Computed values

With MACE-MPA-0 (machine-learned potential), we obtain for Nb₁₅Al in Pm-3m a V/N of 18.1 Å³ per atom.

With GGA-PBEsol, we obtain for KRuO₃ in R-3 (remark: doubtful: the average over energy may be far from the value at the Fermi level itself, and can even change the other way) a D(E) averaged from about 0.2 eV below to about 0.2 eV above EF of 0.620 states/eV per atom.

Calculations on VFe2B4 in Immm with GGA-PBEsol yield an E_form of -0.62 eV/atom.

Calculations on W₂VSe₄Te₂ in P3m1 (-3% biaxial strain in the (0001) plane, other dimensions held) with rVV10 yield a net magnetization of 0.10 μ_B/atom.

With GGA-PBEsol, we obtain for CoPtNi2Al4 in I4mm a C33 of 198.0 GPa, a C44 of 119.2 GPa, a Poisson's ratio (Hill) of 0.357, a longitudinal wave velocity of the polycrystalline aggregate of 5.680 km s⁻¹, a vt (polycrystal) of 2.678 km s⁻¹ and a θD from elastic constants of 388.6 K.

Calculations on Ba₄ZrTaRu₂O₁₂ in R-3m (-1% biaxial strain in the (0001) plane) with r²SCAN yield a net magnetization of 0.15 μ_B/atom.

Calculations on wurtzite-stannite Cu2ZnGeS4 in Pmn21 (+1.6% uniaxial strain along [010]) with MACE-MPA-0+D3(BJ) (machine-learned potential) yield a V/N of 18.5 Å³ per atom.

Experimentally, unstrained As2S2Se (amorphous) has an optical gap of 2.1 eV. With HSE06+D3, we obtain for As₂S₂Se in R3m (+1% biaxial strain in the (0001) plane, other dimensions held) a calculated energy gap of 1.11 eV.

With GGA-PBEsol, we obtain for Ti3Cu in Pm-3m (-0.5% biaxial strain in the (110) plane) a calculated energy gap of 0.00 eV.

With GGA-PBEsol, we obtain for Ag₃InP₂O₈ in C2/m (+3% biaxial strain in the (001) plane, other dimensions held) a calculated energy gap of 1.18 eV.

With HSE06+BSE, we obtain for K2SrPbSn2O7 in P3 a lowest direct exciton binding energy of 1.083 eV, a photon energy of the first optically allowed exciton resonance of 3.306 eV, a threshold energy for strong absorption (10 per micrometer) of 3.215 eV, a R at 589 nm of 11.74 % and a n at 589 nm of 2.042.

With GGA-PBEsol, we obtain for TaW3Pt2 in Cmmm an E_form of -0.19 eV/atom.

With r²SCAN, we obtain for Rh₃NiAl₆ in Amm2 a d_max from Rh to its first coordination shell of 3.085 angstrom.

Calculations on K2CN2 in C2/m with HSE yield a calculated energy gap of 4.46 eV.

With GGA-PBEsol, we obtain for ordered ZrRhSb₀.₇₅As₀.₂₅ in P-43m a hole eff. mass (directional harmonic avg.) of 0.419 m0, a VRH shear modulus G of 67.36 GPa, a Young's modulus (Voigt–Reuss–Hill average) of 176.4 GPa, a C11 of 237.3 GPa and a C12 of 112.3 GPa.

Calculations on Bi₈Te₃ in R-3m with HSE (remark: doubtful: it includes the strain energy of another functional's geometry) yield an E_form of -0.12 eV/atom.

With DFT-LDA, we obtain for NiPt₂PdSi₄ in Pm (remark: doubtful: the average over energy may be far from the value at the Fermi level itself, and can even change the other way) a D(E) averaged from about 0.2 eV below to about 0.2 eV above EF of 0.273 states/eV per atom.

With rSCAN, we obtain for Hf₃Zr₃CoSb₂ in P-62m an E_form of -0.62 eV/atom.

Calculations on Cd₆BeTe₇ in R3m with MACE-MPA-0 (machine-learned potential) yield a VRH shear modulus G of 12.03 GPa, a Young's modulus (Voigt–Reuss–Hill average) of 32.48 GPa, a C11 of 53.18 GPa, a C12 of 27.54 GPa, a C13 of 23.93 GPa and a C33 of 68.58 GPa.

With SevenNet-0+D3(BJ) (machine-learned potential), we obtain for GaSCl in Amm2 (remark: doubtful: it relaxed to a cell whose proportions differ from the given one's by over 8%) a V/N of 24.2 Å³ per atom.

In the lab, unstrained TiFe2Ga (Fm-3m) shows a volume of 12.54 Å³/atom (diffraction). With r²SCAN, we obtain for TiFe₂Ga in Fm-3m (-1.5% biaxial strain in the (001) plane) a V/N of 11.9 Å³ per atom.

Calculations on Zr2Au4Zn3 in C2/m with PET-MAD-S 1.6 (machine-learned potential) yield a V/N of 17.7 Å³ per atom.

Calculations on CaLa₂Ag₆ in P6/mmm (-2.4% uniaxial strain along [11-20]) with r²SCAN yield a V/N of 24.4 Å³ per atom.

Calculations on VSnPtS6 in Cm with OFR2 yield a net magnetization of 0.11 μ_B/atom.

With optB86b-vdW, we obtain for Ti3Sn in Cmcm (at 8 GPa) a D(E) averaged from about 0.2 eV below to about 0.2 eV above EF of 0.895 states/eV per atom.

Calculations on SrLa2SnO6 in R3 (R3 order with 67% unlike pairs) with r²SCAN (remark: doubtful: a label or description may not fit the structure that was computed) yield a calculated energy gap of 4.55 eV.

Calculations on Pt₇Ni₄ in P-1 (+2% biaxial strain in the (010) plane, other dimensions held) with GGA-PBEsol (remark: doubtful) yield an energy relative to the unstrained structure of 17.71 meV per atom.

Calculations on Fe₅PtPdNi₃ in P4mm with GGA-PBEsol yield a net magnetization of 1.61 μ_B/atom.

With SevenNet-0 (machine-learned potential), we obtain for brownmillerite Ca₂Al₂O₅ a V/N of 11.6 Å³ per atom.

With r²SCAN, we obtain for MoCl₃ in Pm-3m (at 1.5 GPa) a n at 589 nm of 0.314 and a n at 193 nm of 1.864.

Calculations on rhombohedral Lu₆MoO₁₂ (-1% uniaxial strain along [0001]) with r²SCAN yield a V/N of 12.8 Å³ per atom.

With PET-MAD-S 1.6 (machine-learned potential), we obtain for RbMgAuTe₂ in I-4m2 (remark: without LO-TO splitting) a maximum zone-center phonon frequency (no LO-TO splitting) of 252 cm-1.